Simulation summary

[r2SCAN] rhombohedral TaLaBa2O6 (R-3, no. 148), (10-10) in-plane biaxial strain of +1.2%: volume per atom = 16.3 Å³ per atom
[HSE06+D3(BJ)] rhombohedral ZrS2 (R-3m, no. 166) (remark: without LO-TO splitting): highest phonon wavenumber at q = 0 (without LO–TO splitting) = 339 cm^-1 [lab value: ZrS2 (1T trigonal, P-3m1): highest zone-centre phonon = 334 cm⁻¹ (300 K, micro-Raman spectroscopy)]
[vdW-DF] PoSe2 (C2/m): formation energy from the elements = -0.07 eV atom⁻¹
[r2SCAN] trigonal InVPF6 (P3, no. 143): calculated density = 2.743 g/cm3
[PET-OMat-S (machine-learned potential)] rhombohedral In5PAs3Sb (R3m, no. 160): elastic constant C44 = 20.94 GPa, Hill-averaged Poisson ratio = 0.282, calculated Vickers hardness (empirical relation) = 3.548 GPa, longitudinal sound speed in the polycrystalline material = 3.854 km/s, polycrystalline transverse sound velocity = 2.123 km/s, Debye temperature from elastic wave velocities = 225.9 K
[r2SCAN] rhombohedral WCd2MgO6 (R3, no. 146): average electron effective mass = 0.90 mₑ
[LDA] cubic RhLiNa2H6 (Fm-3m, no. 225): longitudinal sound speed in the polycrystalline material = 5.622 km/s, polycrystalline transverse sound velocity = 3.487 km/s, Debye temperature from elastic wave velocities = 552.9 K
[PBEsol] trigonal Ti4Si2CN (P-3m1, no. 164): bulk modulus B_0 = 186 GPa
[GW (G0W0@PBEsol)] rhombohedral SnZn2SiO6 (R3, no. 146): calculated energy gap = 4.33 eV
[PBEsol] orthorhombic CaSrBaF6 (Imm2, no. 44): polycrystalline transverse sound velocity = 2.612 km/s, Debye temperature from elastic wave velocities = 344.8 K
[r2SCAN] monoclinic SnAgAuBaGe (C2, no. 5): density of states within about 0.4 eV of the Fermi energy = 0.377 states/eV per atom, highest zone-center phonon frequency of the computed cell = 167.6 cm^-1
[PET-OMAD-S (machine-learned potential)] RbLi2SeCl (I4mm): formation energy from the elements = -1.48 eV atom⁻¹